SnSi5C3Ge3 [Cm, monoclinic] by LAK (remark: doubtful: it includes the strain energy of another functional's geometry) => ΔHf 0.36 eV per atom
B2 CoSi by GGA-PBE => near-Fermi-level density of states (DOS, window half-width ≈ 0.2 eV) 0.837 states/eV per atom, Fermi velocity averaged over the Fermi surface 2.526 10⁵ m/s, spin polarization ratio near the Fermi energy -57.40 %, highest spin magnetic moment among all atomic sites 0.599 Bohr magnetons
NbPtSSe3 [P3m1] by PBEsol+D3(BJ)-ATM => average volume per atom 19.2 Å^3/atom
GaVC2 [P63mc] by GGA-PBEsol => harmonic average of the effective mass of holes over crystal directions 0.507 m_e
ordered Cd0.5Zn0.5Se [P-4m2, tetragonal] by DFT-LDA => calculated smallest direct gap 0.518 eV [experiment: Cd0.5Zn0.5Se (alloy, F-43m): band gap 2.1 eV (experimental value quoted from Adachi's 2009 compilation)]
ordered Mg0.5Cd0.5Te [P4/mmm, tetragonal] by GGA-PBE => average volume per atom 27.9 Å^3/atom
fluorite-type CoSi2 [Fm-3m, cubic] by WC => near-Fermi-level density of states (DOS, window half-width ≈ 0.2 eV) 0.339 states/eV per atom, Fermi velocity averaged over the Fermi surface 7.551 10⁵ m/s
FeRhAl2 [Fm-3m, cubic], using the LiRhAl2 cell parameters by GGA-PBEsol => isotropic Poisson ratio (VRH) 0.231, aggregate compressional wave velocity VP 6.295 km s⁻¹, aggregate shear-wave velocity VS 3.725 km s⁻¹, elastic Debye temperature θD 517.6 K
CuCo7O8 [R-3m], on the lattice of LiCo7O8 by GGA-PBE (remark: doubtful) => near-Fermi-level density of states (DOS, window half-width ≈ 0.4 eV) 1.053 states/eV per atom, spin polarization ratio near the Fermi energy -3.40 %
Cu2InGaO4 [P-3m1], +1.5% uniaxial strain along [0001] by GGA-PBEsol => lattice parameter along the a axis 3.120 angstrom, c-axis length 11.72 angstrom, ρ_calc 6.316 g/cm³, average nearest-neighbour interatomic distance 1.914 angstrom, min. O–1NN distance 1.850 angstrom, maximum first-shell O–neighbour separation r_max 2.049 angstrom
H2CdGeO4 [Pm], -3% biaxial strain in the (001) plane, other dimensions held by r²SCAN => calculated smallest direct gap 2.491 eV
SnZnO2 [P4mm, tetragonal], 2 GPa by PBE+D3(BJ) => lattice parameter along the a axis 3.864 angstrom, c-axis length 4.179 angstrom, ρ_calc 5.750 g/cm³, average nearest-neighbour interatomic distance 2.067 angstrom, min. O–1NN distance 2.014 angstrom, maximum first-shell O–neighbour separation r_max 2.227 angstrom
RuCuAl2 [P4/mmm, tetragonal] by GGA-PBE (remark: doubtful: it includes the strain energy of another functional's geometry) => ΔHf -0.50 eV per atom
NbTiSi2 [Cmmm, orthorhombic] by GGA-PBEsol => ρ_calc 5.493 g/cm³, average nearest-neighbour interatomic distance 2.567 angstrom, lattice parameter along the a axis 3.550 angstrom, b-axis length 4.465 angstrom, c-axis length 7.512 angstrom, Nb-site bond length averaged over the 12 nearest neighbours 2.806 angstrom
CsCl-type VMn by GGA-PBE => average volume per atom 11.9 Å^3/atom [experiment: volume 12.19 Å³/atom (diffraction)]
RuRhCo2 [Cmmm, orthorhombic], +1.6% (001) biaxial strain, out-of-plane dimension fixed by RPBE => magnetization M 0.59 Bohr magnetons per atom
WSeTe, freestanding sheet by rev-vdW-DF2 (remark: without LO-TO splitting) => ω_max(Γ) 274 cm⁻¹
15R-ZnS, R3m configuration 2 prior to optimization by PET-OMAD-S (machine-learned potential) => average volume per atom 19.2 Å^3/atom [experiment: volume 19.85 Å³/atom (15-layer polytype, diffraction)]
CrNiAs [P-62m], -3.6% biaxial strain in the (0001) plane by GGA-PBE => spin polarization ratio near the Fermi energy 47.08 %, highest spin magnetic moment among all atomic sites 2.610 Bohr magnetons, average in-plane normal stress (+ tensile, − compressive) -7.908 GPa [experiment: unstrained CrNiAs (P-62m): ordered moment 1.25 μB (powder, for Cr, neutron diffraction)]
AlB3As4 [Imm2] by r²SCAN+D3(BJ) => average volume per atom 15.7 Å^3/atom
Fe3Pt6Ni2Ag [C2/m, monoclinic], (010) in-plane biaxial strain of -2.4% by GGA-PBE => calculated Eg 0.00 eV
EuIrP [P2_13, cubic] by PBE+U => ΔHf -1.02 eV per atom
ordered PbZr0.5Ti0.5O3 [I4mm, tetragonal] by GGA-PBEsol (remark: without LO-TO splitting) => ω_max(Γ) 801 cm⁻¹
YLuO3 [R32, rhombohedral] by vdW-DF-cx => calculated smallest direct gap 4.246 eV